Benchmark for CaGeO3 perovskite (Pnma)

Shear modulus
- calculated, r2SCAN+D4: 118 GPa
- calculated, r2SCAN0: 127 GPa
- calculated, r2SCANh: 121 GPa
- calculated, HSE: 117 GPa
- calculated, revPBE+D3: 105 GPa
- calculated, rVV10: 95.7 GPa
- calculated, PBE0: 117 GPa
- calculated, GGA-PBE: 99.1 GPa
- calculated, vdW-DF3-opt2: 105 GPa
- calculated, r²SCAN: 116 GPa
- calculated, B3LYP: 109 GPa
- calculated, DFT-LDA: 114 GPa
- calculated, GGA-PBEsol: 107 GPa
- calculated, BEEF-vdW: 97.9 GPa
- measured: 109 GPa (perovskite, isotropic aggregate value)
- measured: 109.5 GPa (ultrasonic interferometry with synchrotron X-rays)

Static dielectric constant
- calculated, r²SCAN: 18.07
- calculated, r2SCAN+D3(BJ): 17.36
- calculated, GGA-PBEsol: 19.31
- measured: 25 (perovskite, approximate, decompressed high-pressure phase, infrared reflectivity)

Longitudinal speed of sound
- calculated, r²SCAN: 8.29 km/s
- measured: 8.15 km/s (perovskite, isotropic aggregate)

Transverse speed of sound
- calculated, r²SCAN: 4.75 km/s
- measured: 4.59 km/s (perovskite)

Bulk modulus
- calculated, HSE: 201 GPa
- calculated, vdW-DF2: 142 GPa
- calculated, r²SCAN: 199 GPa
- calculated, GGA-PBE: 166 GPa
- calculated, GGA-PBEsol: 184 GPa
- calculated, revTPSS: 185 GPa
- calculated, rVV10: 161 GPa
- calculated, HSE06+D3: 213 GPa
- calculated, DFT-LDA: 203 GPa
- calculated, PBE0: 202 GPa
- calculated, MS2: 189 GPa
- calculated, AM05: 180 GPa
- calculated, PET-OMat, Reuss's bound at 300 K, on a structure that the potential relaxed and DFT didn't: 154 GPa
- calculated, PBE+D3: 175 GPa
- measured: 194.6 GPa (ultrasonic interferometry with synchrotron X-rays)
- measured: 194 GPa (orthorhombic perovskite, single crystal, high-pressure single-crystal X-ray diffraction)
- measured: 198 GPa (orthorhombic GdFeO3-type perovskite, ceramic, ultrasonic measurement)

Volume
- calculated, PBE0: 10.32 Å³/atom
- calculated, HSE: 10.33 Å³/atom
- calculated, GGA-PBE: 10.79 Å³/atom
- calculated, optB86b-vdW: 10.54 Å³/atom
- calculated, SevenNet-l3i5 (machine-learned potential): 10.81 Å³/atom
- calculated, vdW-DF3-opt2: 10.52 Å³/atom
- calculated, r2SCAN, at 300 K with vibrations: 10.49 Å³/atom
- calculated, GGA-PBEsol: 10.4 Å³/atom
- calculated, DFT-LDA: 10.06 Å³/atom
- calculated, B3LYP: 10.61 Å³/atom
- calculated, rVV10: 10.95 Å³/atom
- calculated, r²SCAN: 10.36 Å³/atom
- calculated, BLYP: 11.13 Å³/atom
- calculated, RPBE: 11.11 Å³/atom
- measured: 10.32 Å³/atom (diffraction)

Density
- calculated, r2SCAN+rVV10: 5.19 g/cm³
- calculated, GGA-PBE: 4.95 g/cm³
- calculated, GGA-PBEsol: 5.13 g/cm³
- calculated, HSE: 5.17 g/cm³
- calculated, r2SCAN+U: 5.15 g/cm³
- calculated, r²SCAN: 5.15 g/cm³
- calculated, DFT-LDA: 5.274 g/cm³
- calculated, r2SCANh: 5.21 g/cm³
- measured: 5.17 g/cm³ (perovskite)